Task: estimate the GGA-PBEsol result for Fe2Co3Ge (P-3m1) (-1% uniaxial strain along [0001]).
Answer: V/N 11.1 A^3/atom

Q: What does SCAN+rVV10 give for the Mg-Y-Ir-Ga compound MgYIr2Ga2 (P-3m1) (-1% biaxial strain in the (0001) plane)?
A: The V/N is 17.0 A^3/atom.

Task: estimate the HSE06+D3(BJ) result for HfH2SeS (C2/m).
Answer: V/N 18.9 A^3/atom

Task: estimate the optB88-vdW result for MgTi5 (P-6m2) (at 10 GPa).
Answer: V/N 16.2 A^3/atom

Experimentally, ZnSe (P63mc) has a volume of 22.39 Å³/atom (diffraction).
Q: What does PBEsol+D3 give for wurtzite ZnSe (P63mc)?
A: The V/N is 21.6 A^3/atom.

Q: What does GGA-PBEsol give for Zn6S5Te (Cm) (+1% uniaxial strain along [010])?
A: The V/N is 20.6 A^3/atom.

Task: estimate the r²SCAN result for CaZn2Ag2 (I4/mmm).
Answer: V/N 20.0 A^3/atom

Q: What does HSE give for the Rh-Ir-Pt-Cu compound Rh4IrPtCu6 (Cm)?
A: The V/N is 13.1 A^3/atom.

Q: What does GGA-PBEsol give for SrMg2TeO6 (R-3) (at 5 GPa)?
A: The V/N is 12.3 A^3/atom.

Q: What does r²SCAN give for YLuF2Cl4 (C2)?
A: The V/N is 20.0 A^3/atom.

Q: What does PET-OMat-S (machine-learned potential) give for the Ni-Li compound NiLi3 (P4/mmm)?
A: The V/N is 14.4 A^3/atom.

Task: estimate the rVV10 result for TiAs2O6F2 (P-3).
Answer: V/N 14.3 A^3/atom

In experiments on unstrained WO3 (P4/ncc), the volume is 13.74 Å³/atom (diffraction).
Task: estimate the PET-OMAD-S (machine-learned potential) result for alpha-tungsten(VI) oxide (P4/ncc) (-3% uniaxial strain along [110]).
Answer: V/N 13.2 A^3/atom

Q: What does LDA give for HfZr2SiC4 (P3m1) (-1.5% biaxial strain in the (11-20) plane)?
A: The V/N is 14.1 A^3/atom.

Task: estimate the HSE result for the Ni-Ta-Al compound Ni2TaAl3 (Cmmm).
Answer: V/N 13.6 A^3/atom

In experiments on Li3P (P63/mmc), the volume is 14.63 Å³/atom (167 K, diffraction).
Task: estimate the GGA-PBEsol result for Na3As-type lithium phosphide.
Answer: V/N 14.3 A^3/atom

Task: estimate the r²SCAN result for the Ti-W-Ni compound Ti2WNi (Immm).
Answer: V/N 14.5 A^3/atom

In the lab, unstrained BaAgP (P63/mmc) shows a volume of 25.76 Å³/atom (diffraction).
Q: What does GGA-PBEsol give for barium silver phosphide (BaAgP) (P-6m2) (-4.5% uniaxial strain along [0001])?
A: The V/N is 24.4 A^3/atom.

In experiments on unstrained SbNbO4 (Pna21), the volume is 13.47 Å³/atom (diffraction).
Q: What does PET-MAD-S 1.6+D3(BJ) (machine-learned potential) give for SbNbO4 (Cmc21) (-0.8% biaxial strain in the (001) plane)?
A: The V/N is 13.6 A^3/atom.

Q: What does r²SCAN give for scandium aluminum nitride (Sc3Al2N5) (R-3m) (+3% biaxial strain in the (0001) plane)?
A: The V/N is 10.6 A^3/atom.

Measurements on ZnTa2O6 (Pbcn) find a volume of 11.32 Å³/atom (diffraction).
Task: estimate the MACE-MPA-0 (machine-learned potential) result for ZnTa2O6 (Imm2).
Answer: V/N 12.5 A^3/atom

As measured, RhGe (Pnma) has a volume of 15.01 Å³/atom (diffraction).
Q: What does LDA give for B20 RhGe (P213)?
A: The V/N is 13.9 A^3/atom.

Q: What does r²SCAN give for SnSi3 (R3m)?
A: The V/N is 23.5 A^3/atom.

Q: What does GGA-PBEsol give for Si4C3Ge (P-43m) (+1% biaxial strain in the (001) plane)?
A: The V/N is 12.7 A^3/atom.

Q: What does MACE-MPA-0 (machine-learned potential) give for Ta2PdSi2 (Immm)?
A: The V/N is 14.8 A^3/atom.

Task: estimate the HSE result for SrGeCl (R-3m).
Answer: V/N 29.8 A^3/atom

Task: estimate the r²SCAN result for indium bismuth antimonide (In4BiSb3) (P-43m) (+0.8% uniaxial strain along [001]).
Answer: V/N 36.1 A^3/atom

Q: What does r2SCAN-L give for SrPdSb (P-6m2) (+1% uniaxial strain along [1-100])?
A: The V/N is 27.3 A^3/atom.

Q: What does HSE give for Mg6NiPtPd4 (I4/mmm) (+0.8% uniaxial strain along [001])?
A: The V/N is 15.5 A^3/atom.

Task: estimate the HSE result for Ti3Ru (Fm-3m) (remark: doubtful: the cells may be in different spin or electronic states, so their differences needn't come from the stated change).
Answer: V/N 15.3 A^3/atom

Q: What does PET-OMAD-S (machine-learned potential) give for Sn2GeSi2 (R-3m)?
A: The V/N is 25.8 A^3/atom.

Q: What does BEEF-vdW give for the W-Nb compound WNb4 (P-1)?
A: The V/N is 17.7 A^3/atom.